{"compound": "PtCo7Ge7Si", "space_group": "Cm", "system": "-1% biaxial strain in the (010) plane", "method": "r2SCAN+rVV10", "remark": "doubtful", "N(E) within ~0.4 eV of EF [states/eV per atom]": 0.514}
{"compound": "Cd3ZnS3Se", "space_group": "No. 160", "system": "+0.8% biaxial strain in the (10-10) plane", "method": "PET-OMat-S+D3(BJ) (machine-learned potential)", "strain-induced change in total energy [meV atom⁻¹]": 0.877, "average in-plane stress (σxx + σyy)/2 (tensile > 0) [GPa]": 0.696}
{"compound": "CuAlCl4", "space_group": "P-42c", "method": "r2SCAN", "calculated band gap Eg [eV]": 3.12, "observed": "optical gap 4.3 eV (powder, diffuse reflectance edge)"}
{"compound": "InGa2B2P5", "space_group": "No. 119", "system": "+1% biaxial strain in the (001) plane, other dimensions held", "method": "PBEsol", "nearest-neighbor distance averaged over all atoms [angstrom]": 2.194, "d_min(P–first shell) [angstrom]": 2.085, "distance from P to its farthest first-shell neighbor [angstrom]": 2.324}
{"compound": "ordered Sn0.25Si0.75", "space_group": "No. 115", "method": "GW (G0W0@PBE)", "calculated band gap Eg [eV]": 0.56}
{"compound": "Al3B4N7", "space_group": "Cm", "system": "at 2 GPa", "method": "r2SCAN+rVV10", "hole eff. mass (directional harmonic avg.) [mₑ]": 1.210}
{"compound": "InCuO", "space_group": "Aem2", "system": "-1.5% uniaxial strain along [100], other dimensions held", "method": "PBEsol", "calculated band gap Eg [eV]": 0.00}
{"compound": "TiOSe", "space_group": "F-43m", "system": "on the lattice of ZrOSe", "method": "MACE-MPA-0 (machine-learned potential)", "remark": "without LO-TO splitting", "ω_max(Γ) [1/cm]": 233}
{"compound": "Sc2YInN4", "space_group": "Pmm2", "method": "PBEsol", "formation energy [eV/atom]": -1.43}
{"compound": "Bi2RuAlO6", "space_group": "No. 12", "method": "PBEsol", "mean distance between the ruthenium site and the 6 closest atoms [angstrom]": 1.971}
{"compound": "L10 FeNi", "space_group": "P4/mmm", "system": "+1% biaxial strain in the (001) plane", "method": "PET-OMat-S (machine-learned potential)", "cell volume per atom [Å3/atom]": 11.3, "observed": "unstrained FeNi (P4/mmm): volume 11.49 Å³/atom (diffraction)"}
{"compound": "Fe3Al", "space_group": "No. 221", "system": "at 12 GPa", "method": "MEAM (force field)", "cell volume per atom [Å3/atom]": 11.5}
{"compound": "ordered Na0.75Li0.25S", "space_group": "No. 156", "system": "+2% biaxial strain in the (0001) plane", "method": "PBEsol", "unit-cell parameter a [angstrom]": 4.432, "c-axis lattice parameter [angstrom]": 19.76, "mass density [g/cm3]": 2.018, "nearest-neighbor distance averaged over all atoms [angstrom]": 2.504, "d_min(Na–first shell) [angstrom]": 2.778, "distance from Na to its farthest first-shell neighbor [angstrom]": 2.937}
{"compound": "4H-ZnS", "system": "started as P63mc (form 2)", "method": "TPSS", "remark": "doubtful: it includes the strain energy of another functional's geometry", "total energy with respect to the P63mc structure (form 1) [meV atom⁻¹]": 0.05}
{"compound": "Cs2LiVS4", "space_group": "No. 70", "system": "+2.4% uniaxial strain along [010]", "method": "PBEsol", "hole eff. mass (directional harmonic avg.) [mₑ]": 2.127, "strain-induced change in total energy [meV atom⁻¹]": 0.782, "stress along the uniaxial loading direction (positive for tension) [GPa]": 0.395}
{"compound": "hexagonal NbB2", "method": "PBE", "N(E) within ~0.2 eV of EF [states/eV per atom]": 0.345, "average vF [10⁵ m/s]": 8.115, "Voigt–Reuss–Hill shear modulus [GPa]": 205.8, "E_Hill [GPa]": 498.6, "elastic stiffness coefficient c11 [GPa]": 592.5, "elastic stiffness coefficient c12 [GPa]": 120.0, "observed": "Young's modulus 637 GPa (ε, AlB2 type)"}
{"compound": "L11 CuNi", "space_group": "R-3m", "method": "PBEsol", "mass density [g/cm3]": 9.373, "nearest-neighbor distance averaged over all atoms [angstrom]": 2.476, "unit-cell parameter a [angstrom]": 2.476, "c-axis lattice parameter [angstrom]": 12.24, "mean distance between the copper site and the 12 closest atoms [angstrom]": 2.483}
{"compound": "Rb2Na2PBr", "space_group": "No. 99", "method": "PET-MAD-S 1.6 (machine-learned potential)", "remark": "without LO-TO splitting", "ω_max(Γ) [1/cm]": 251}
{"compound": "InGaAl4N6", "space_group": "No. 156", "system": "+1.5% biaxial strain in the (0001) plane, other dimensions held", "method": "PBEsol", "nearest-neighbor distance averaged over all atoms [angstrom]": 1.928, "d_min(N–first shell) [angstrom]": 1.886, "distance from N to its farthest first-shell neighbor [angstrom]": 2.075}
{"compound": "PdBrI", "space_group": "No. 160", "system": "on the lattice of NiBrI", "method": "PBE", "N(E) within ~0.4 eV of EF [states/eV per atom]": 1.152}
{"compound": "wurtzite MgTe", "method": "PBEsol", "bulk modulus B0 [GPa]": 36}
{"compound": "InGaZnO4", "space_group": "No. 160", "system": "-0.8% biaxial strain in the (0001) plane", "method": "r2SCAN+rVV10", "electron effective mass m* [mₑ]": 0.23, "observed": "unstrained InGaZnO4 (amorphous): electron mass 0.34 m_e"}
{"compound": "Ga2S2Se", "space_group": "No. 44", "system": "-1.2% biaxial strain in the (100) plane", "method": "r2SCAN", "calculated minimum direct band gap [eV]": 1.062}
{"compound": "ordered In0.5Ga0.5Se", "space_group": "No. 187", "method": "PBE+D3(BJ)", "cell volume per atom [Å3/atom]": 26.9}
{"compound": "Pb2SO5", "space_group": "No. 12", "method": "PBEsol", "calculated band gap Eg [eV]": 3.09}
{"compound": "AuCuSn8", "space_group": "No. 21", "system": "+1% uniaxial strain along [010], other dimensions held", "method": "PBE+D3(BJ)", "N(E) within ~0.2 eV of EF [states/eV per atom]": 0.438, "strain-induced change in total energy [meV atom⁻¹]": 0.637, "stress along the uniaxial loading direction (positive for tension) [GPa]": 0.820}
{"compound": "MnRuCo2Ge2", "space_group": "P-3m1", "method": "LDA", "remark": "doubtful: it includes the strain energy of another functional's geometry", "formation energy [eV/atom]": -0.15}
{"compound": "K4CuAgP2", "space_group": "No. 12", "system": "+1% biaxial strain in the (100) plane", "method": "PBE", "calculated minimum direct band gap [eV]": 1.262}
{"compound": "MgCd2PbO4", "space_group": "No. 38", "method": "HSE06@PBE", "calculated band gap Eg [eV]": 1.75}
{"compound": "Ti2SnSiO8", "space_group": "No. 47", "method": "SevenNet-0 (machine-learned potential)", "bulk modulus B0 [GPa]": 216}
{"compound": "GaGeInO4", "space_group": "No. 160", "method": "LDA", "cell volume per atom [Å3/atom]": 12.6}
{"compound": "RuNiGa2", "space_group": "No. 123", "method": "PET-OMat-S (machine-learned potential)", "cell volume per atom [Å3/atom]": 13.2}